Computed values

[TASK] AgCuZnSiS₄ (I4̄, No. 82): electron effective mass = 0.28 mₑ
[PET-OMAD-S (machine-learned potential)] Pd₈Sn₃ intermetallic (C2/m, No. 12), +4.5% axial strain in the [100] direction: V/N = 16.0 Å³/atom
[DFT (r2SCAN)] Sr₂PbSnO (strontium lead tin oxide) (P4/mmm, No. 123): enthalpy of formation = -1.33 eV per atom
[PET-OMat-S (machine-learned potential)] permingeatite (Cu₃SbSe₄): V/N = 23.3 Å³/atom [expt.: volume = 22.59 Å³/atom (diffraction)]
[r²SCAN+rVV10] PtPd₂Ge₄ (platinum palladium germanide) (R3̄m, No. 166): theoretical VBM–CBM gap = 0.00 eV
[PBEsol+DMFT] VAu₆Zn intermetallic (P4/mmm, No. 123): largest lasting magnetic moment of any d shell in the paramagnetic regime = 3.294 μ_B, max. instantaneous d moment = 3.465 μ_B
[evGW@r²SCAN] Sr₂In₂Se₅ (strontium indium selenide) (Ima2, No. 46): theoretical lowest direct bandgap = 1.113 eV
[EAM (force field)] Ta₃Ag₂ intermetallic (I4/mmm, No. 139) (remark: doubtful: it relaxed to a cell whose proportions differ from the given one's by over 8%): C44 = 73.95 GPa, Voigt-Reuss-Hill Poisson ratio ν_VRH = 0.350, longitudinal wave velocity of the polycrystalline aggregate = 3.818 km s⁻¹, polycrystalline shear wave velocity = 1.833 km s⁻¹, elastic Debye temperature θD = 232.9 K
[DFT (PBEsol)] GdGa₂ intermetallic (P6/mmm, No. 191), +2% axial strain in the [11̄00] direction: average lateral strain = -0.572 %
[DFT (LDA)] In₂ZrCl₆ (indium zirconium chloride) (P3̄1m, No. 162): theoretical lowest direct bandgap = 1.838 eV
[evGW0@r²SCAN] Ag4C4N4Te3S (Pm), +3% biaxial strain in the (001) plane: theoretical VBM–CBM gap = 3.06 eV
[DFT (r2SCAN)] PdCu₄ intermetallic (P4₂/m, No. 84), -1.2% (001) biaxial strain: V/N = 12.2 Å³/atom [expt.: unstrained PdCu4 (P42/m): volume = 12.44 Å³/atom (diffraction)]
[DFT (r2SCAN)] B2 PdCu (Pm3̄m, No. 221): C44 = 97.96 GPa, Voigt-Reuss-Hill Poisson ratio ν_VRH = 0.371
[DFT (PBEsol)] YbNiIn2 (Cmcm), -2% uniaxial strain along [010]: D(E) averaged from about 0.2 eV below to about 0.2 eV above EF = 2.097 states/eV per atom, strain-induced change in total energy = 1.781 meV per atom, tension-positive uniaxial stress = -1.651 GPa
[DFT (r2SCAN)] Li2HgSiS2Se2 (Fmm2): elastic Debye temperature θD = 242.2 K
[SevenNet-0 (machine-learned potential)] Ni₇LiCu₄ intermetallic (Pmm2, No. 25): V/N = 11.1 Å³/atom